{"compound": "rutile WO2", "space_group": "P42/mnm", "method": "PBEsol", "volume [Å³/atom]": 11, "experimental value": "WO2 (P21/c): volume 11.09 Å³/atom (diffraction)"}